DFT results

At the PET-MAD-S 1.6+D3(BJ) (machine-learned potential) level, TaP (space group I41md) (uniaxial strain ε = -2.4% along [110]) shows a mean atomic volume of 15.2 Å³/atom. At the PBEsol level, BaSr3O3 (space group R3m) shows a mean atomic volume of 26.9 Å³/atom. At the PBEsol level, BeCd3S2Te2 (space group Cm) shows a mean atomic volume of 25.7 Å³/atom. According to PET-OMAD-S (machine-learned potential), LiO8 (space group C2) ((001) in-plane biaxial strain of -0.8%) has a mean atomic volume of 10.6 Å³/atom. At the MACE-MPA-0 (machine-learned potential) level, Pb4CdSTe4 (space group R-3m) (+2% uniaxial strain along [1-100]) shows a mean atomic volume of 32.5 Å³/atom. According to MS0, BSiAsN4 (space group R3) has a mean atomic volume of 12.9 Å³/atom. At the r2SCAN+D3(BJ) level, Sr2AuAs (space group Fm-3m) shows a mean atomic volume of 27.0 Å³/atom. At the PET-OMAD-S (machine-learned potential) level, LaSn3P4 (space group Pm-3m) shows a mean atomic volume of 23.0 Å³/atom. According to PBEsol, rock-salt ZnS has a mean atomic volume of 15.8 Å³/atom. When ZnS (P63mc) is measured, the volume is 19.81 Å³/atom (diffraction). At the BEEF-vdW level, CaZn2Sn (space group Fm-3m) shows a mean atomic volume of 22.7 Å³/atom. According to PBEsol, BaCaS2 (space group P63/mmc) has a mean atomic volume of 26.5 Å³/atom. At the HSE06 level, HfIr2In (space group I4/mmm) shows a mean atomic volume of 16.8 Å³/atom. At the r2SCAN level, Li2Tl2STe3 (space group C2) shows a mean atomic volume of 31.4 Å³/atom. According to PBEsol, Hf3MoW2N6 (space group R32) has a mean atomic volume of 12.4 Å³/atom. At the r2SCAN level, Co4PtNi (space group P6/mmm) shows a mean atomic volume of 11.8 Å³/atom. According to PET-OMat-S (machine-learned potential), Be2SSe (space group I-42d) has a mean atomic volume of 15.9 Å³/atom. At the PBEsol level, MoSnS4 (space group I-4) shows a mean atomic volume of 27.3 Å³/atom. At the r2SCAN level, KClF2 (space group P63/mmc) shows a mean atomic volume of 22.7 Å³/atom. At the r2SCAN level, HfAgGa (space group P-6m2) shows a mean atomic volume of 17.8 Å³/atom. At the LDA level, NaCdPS4 (space group I-4) shows a mean atomic volume of 24.8 Å³/atom. At the vdW-DF-C09 level, MgZnO2 (space group Pmmn) shows a mean atomic volume of 9.6 Å³/atom. At the r2SCAN level, Mg5S4Se (space group I4/mmm) shows a mean atomic volume of 18.1 Å³/atom. According to optPBE-vdW, high-pressure clinoenstatite (MgSiO3) (space group C2/c) has a mean atomic volume of 10.4 Å³/atom. As measured, MgSiO3 (Pbca) has a volume of 10.41 Å³/atom (diffraction). At the PET-OMAD-S (machine-learned potential) level, In6NP4As (space group P3m1) shows a mean atomic volume of 24.1 Å³/atom.